Simulation summary

Q: What does TASK give for 1T-Se2Sn in P-3m1, No. 164?
A: The theoretical width of the largest electronic gap close to EF is 1.307 eV and the theoretical E_gap (HOMO-LUMO) is 1.307 eV.
In experiments on Se2Sn (P-3m1), the band gap is 0.97 eV (CdI2 type, single crystal, 300 K, indirect, forbidden transitions, optical absorption edge).

Task: estimate the HISS result for a sheet of Ni2SeS3.
Answer: ionization potential (IP) 6.12 eV

Q: What does PBEsol give for an Al-for-Pt substitution in CoCu2Pt in P4mm, No. 99 (1 in 8)?
A: The ΔE_sub is -1.16 eV.

Q: What does r2SCAN+rVV10 give for Mg4Se3SnTe2 in Cm, No. 8 (remark: doubtful: it includes the strain energy of another functional's geometry)?
A: The energy relative to the composition-weighted average of Mg4SnTe5 and Mg4SnSe5 in their Imm2 forms is -6.138 meV/atom.

Task: estimate the HSE06 result for FIPb in P4/nmm, No. 129.
Answer: theoretical minimum direct band gap 2.613 eV

Task: estimate the MACE-MPA-0 (machine-learned potential) result for FeGaV in I4mm, No. 107.
Answer: bulk modulus K 138 GPa

Q: What does r2SCAN give for BaCaIrZn6 in P3m1, No. 156?
A: The electronic DOS in a window of about ±0.4 eV centered on the Fermi energy is 0.428 states/eV per atom.

Q: What does PBEsol give for B12U in Fm-3m, No. 225?
A: The formation enthalpy is -0.27 eV atom⁻¹.
Experiment gives it a formation enthalpy of -103.5 kcal/mol (298 K).

Task: estimate the WC result for a (100) slab of Ba2I2MgS2 in I4/mmm, No. 139 (5.0 Å film).
Answer: ionization potential (IP) 5.38 eV

Q: What does PBEsol give for Fe3Ge in Pm-3n, No. 223?
A: The electronic DOS in a window of about ±0.4 eV centered on the Fermi energy is 0.736 states/eV per atom, the spin polarization around the Fermi energy is -10.13 % and the largest atomic spin magnetic moment is 2.320 μ_B.
Measurements on Fe3Ge (Pm-3m) find an ordered moment of 2.2 μB (for Fe, by magnetisation measurements).

Q: What does r2SCAN give for a (010) slab of CuLa8Sn2 in P-1, No. 2 (12.9 Å film)?
A: The work function is 3.06 eV.

Task: estimate the PBEsol result for a Ga-for-Ge substitution in BaCd2Ge2Li2 in R-3m, No. 166 (1 in 8).
Answer: electronic DOS in a window of about ±0.4 eV centered on the Fermi energy 0.316 states/eV per atom

Q: What does r2SCAN give for a (001) slab of BaGeIr in P213, No. 198 (6.7 Å film)?
A: The avg. NN distance rNN is 2.567 angstrom, the slab thickness between the outermost nuclei is 5.567 angstrom and the shortest interatomic distance d_min is 2.314 angstrom.

Task: estimate the LDA result for Ge3Mo2Si3Ti in C2, No. 5.
Answer: electronic DOS in a window of about ±0.4 eV centered on the Fermi energy 0.380 states/eV per atom

Task: estimate the HSE06 result for a sheet of GeTiSe3 in R-3 (2 layers).
Answer: theoretical minimum direct band gap 0.910 eV and largest atomic spin magnetic moment 0.000 μ_B

Q: What does HSE06 give for AgCaScSrTe4 in P2/m, No. 10?
A: The bulk modulus K is 45 GPa.

Q: What does PET-MAD-S 1.6 (machine-learned potential) give for a neutral Sn monovacancy in BaPd2SbSn in P4/nmm, No. 129 (30-atom cell, from the pure elements)?
A: The energy of formation is 1.77 eV.

Q: What does LDA give for a (001) slab of K2Pd3Te4 in Fmmm, No. 69 (13.5 Å film)?
A: The ionization potential (IP) is 3.76 eV.

Q: What does AM05 give for LuAlO3 in Pm-3m?
A: The theoretical electronic band gap is 3.02 eV.

Q: What does r2SCAN give for the (001) surface of Zr8CN2 in C2/m (9.7 Å film)?
A: The electronic DOS in a window of about ±0.2 eV centered on the Fermi energy is 1.025 states/eV per atom.

Task: estimate the r2SCAN result for a neutral F interstitial defect in O6PtSrW in P312, No. 149 (27-atom cell, from the pure elements).
Answer: energy of formation -0.85 eV

Task: estimate the LDA result for a (100) slab of Cd3S2Te3Zn2 in Imm2, No. 44 (6.4 Å film).
Answer: ionization potential (IP) 5.16 eV

Task: estimate the r2SCAN+rVV10 result for a Mg-for-Au substitution in AuNa3O2 in P42/mnm, No. 136 (1 in 8).
Answer: net spin magnetic moment per cell 1 μ_B and largest atomic spin magnetic moment 0.032 μ_B

Task: estimate the PBEsol+DMFT result for CaIrNiP2 in I-4m2, No. 119.
Answer: highest long-lived on-site d-electron moment in the paramagnetic (PM) phase 0.114 μ_B, largest equal-time local magnetic moment of any d shell 0.971 μ_B and quasiparticle mass renormalization 1.146

Q: What does r2SCAN give for AuCu3-type Pd3Yb?
A: The single-crystal elastic constant C11 is 159.9 GPa and the single-crystal elastic constant C12 is 112.8 GPa.

Task: estimate the HISS result for a Co-for-Si substitution in sinoite (N2OSi2) (1 in 16).
Answer: theoretical E_gap (HOMO-LUMO) 2.355 eV, net spin magnetic moment per cell 5 μ_B and largest atomic spin magnetic moment 3.009 μ_B

Task: estimate the PBEsol result for a (010) slab of CaSe3Sn2 in C2/m, No. 12 (19.0 Å film).
Answer: ionization potential (IP) 4.79 eV

Task: estimate the PBEsol result for a Si-for-B substitution (site 3 of 4) in Al4B4N7P in Pm, No. 6 (25% Si).
Answer: electronic DOS in a window of about ±0.4 eV centered on the Fermi energy 0.095 states/eV per atom

Q: What does r2SCAN+D3(BJ)-ATM give for a (110) slab of CaLa2Mg in P4/mmm, No. 123 (11.3 Å film)?
A: The electronic DOS in a window of about ±0.2 eV centered on the Fermi energy is 1.126 states/eV per atom.

Task: estimate the r2SCAN result for AuMoTi2 in P4/mmm, No. 123.
Answer: electronic DOS in a window of about ±0.4 eV centered on the Fermi energy 0.805 states/eV per atom

Q: What does r2SCAN give for Zn substituting for In in Sc2InAlC in P4/mmm (25% Zn)?
A: The electronic DOS in a window of about ±0.4 eV centered on the Fermi energy is 0.301 states/eV per atom.

Task: estimate the HSE06 result for the (110) surface of BaSr3Cu2 in C2/m (4.2 Å film).
Answer: work function 2.50 eV